GeScSbSe [P3m1] by r2SCAN+D3(BJ) => volume 30 Å³/atom
SrI2 (strontium iodide) [P-62m] by DFT (LDA) => volume 35 Å³/atom [measured: SrI2 (Pbca): volume = 41.45 Å³/atom (diffraction)]
InAsO4 [Cmmm] by DFT (r2SCAN) => volume 11 Å³/atom
Ti2CuAl [Pmmm] by DFT-PBEsol => density of states within about 0.2 eV of the Fermi level 0.948 states/eV per atom, mean Fermi velocity 3.194 10⁵ m/s, shear modulus (Hill average) 58.43 GPa, Young's modulus (Hill average) 152.3 GPa, Drude plasma energy (mean over directions) 4.746 eV, resistivity times mean free path, ρλ (mean over directions) 8.655 10⁻¹⁶ Ω m²
GeTiO4 [Cc], +2% biaxial strain in (100), no Poisson relaxation by HSE12 => lowest optical phonon at the zone centre (negative if imaginary) 20.49 cm⁻¹
CaTiF6 (calcium hexafluorotitanate) [Fm-3m] by PET-OMAD-S (machine-learned potential) => volume 17 Å³/atom [measured: CaTiF6 (R-3m): volume = 16.99 Å³/atom (diffraction)]
Ta2Pd3Ru3Si4 [I4/mmm] by LDA (VWN) => theoretical band gap 0.0 eV
AuPt2Sn [P4/mmm] by PET-OMat-S (machine-learned potential) => elastic constant C44 18.54 GPa, Poisson's ratio (Hill average) 0.435, longitudinal speed of sound in a polycrystal 3.312 km/s, transverse speed of sound in a polycrystal 1.123 km/s, elastic Debye temperature 146.4 K
SiC (silicon carbide) [Imm2] by hybrid DFT (HSE06) => theoretical band gap 1.2 eV [measured: SiC (6H, P63mc): band gap = 2.86 eV (298 K, indirect)]
ScZrGa [P4/nmm] by HISS => density of states within about 0.2 eV of the Fermi level 0.604 states/eV per atom
VCoGe [F-43m] by DFT-PBEsol => Poisson's ratio (Hill average) 0.290, longitudinal speed of sound in a polycrystal 6.571 km/s, transverse speed of sound in a polycrystal 3.570 km/s, elastic Debye temperature 498.8 K
BiSbS3 [Pmn21] by HSE06+D3(BJ) => theoretical smallest direct gap 1.925 eV
RaSrBr4 [R-3m], biaxially strained by +2% in the (0001) plane by DFT-PBEsol => lowest optical phonon at the zone centre (negative if imaginary) 40.16 cm⁻¹, mean electronic relative permittivity 3.359, long-wavelength refractive index (mean over directions) 1.833, birefringence (extraordinary less ordinary index) -0.006
MgAgSe2O6 [C2/m], +1.2% uniaxial strain parallel to [100] by HSE12 => volume 15 Å³/atom
Ba2Cu2In [Immm], at the lattice parameters of Ba2Ag2In by HSEsol => density of states within about 0.2 eV of the Fermi level 0.612 states/eV per atom
Zn2Cd4SeTe5 [P3m1], +3% biaxial strain in (0001), no Poisson relaxation by Stillinger-Weber (force field) => lowest optical phonon at the zone centre (negative if imaginary) 26.26 cm⁻¹